First-principles data

Task: estimate the HSE06 result for ordered Na0.2Li0.8F [R-3m, No. 166].
Answer: calculated energy band gap 10.12 eV

Task: estimate the PBE+U result for LiNbO3-type MnTiO3.
Answer: maximum local magnetic moment 4.20 μB, μ0M 0.00 T and E(lowest non-FM order) − E(FM) -17 meV per magnetic atom
Experimentally, it has an ordered moment of 3.9 μB (for Mn, at 2 K, by neutron diffraction).

Task: estimate the HSE06 result for LiCu3P8 [P-1, No. 2].
Answer: calculated smallest direct gap 1.69 eV, crystal density 3.72 g cm⁻³ and signed distance to the hull of all other phases (positive above) -1 meV/atom

Q: What does r²SCAN give for CsIrO4 [Pbcm, No. 57]?
A: The E_form is -0.88 eV per atom.

Task: estimate the PBE result for Pd2HfGa [Fm-3m, No. 225].
Answer: crystal density 11.51 g cm⁻³, signed distance to the hull of all other phases (positive above) 33 meV/atom, cohesive energy (E_coh) 4.83 eV per atom and density of states at the Fermi level 0.58 per eV per atom

Q: What does PBE give for Mo4CoB3 [I4/mcm, No. 140]?
A: The modulus of rigidity (G) is 149 GPa and the tensile modulus is 383 GPa.

Task: estimate the r²SCAN result for EuZrSe3 [Pnma, No. 62] (remark: the magnetic order is undecided).
Answer: magnetization M 0.00 μ_B/atom

Task: estimate the r²SCAN result for CuCdO2 [C2, No. 5].
Answer: maximum local magnetic moment 0.54 μB, μ0M 0.00 T and E(lowest non-FM order) − E(FM) -87 meV per magnetic atom

Q: What does HSE06 give for AgAuSe2 [P2_1/c, No. 14]?
A: The volume per atom is 23.4 Å³/atom.

Q: What does r²SCAN give for NaCaScF6 [C2/c, No. 15]?
A: The E_form is -3.95 eV per atom.

Task: estimate the r²SCAN result for Zr5Pt3Be [P63/mcm].
Answer: volume per atom 18.5 Å³/atom

Task: estimate the HSEsol result for HfBr2Cl [Amm2, No. 38].
Answer: calculated energy band gap 0.87 eV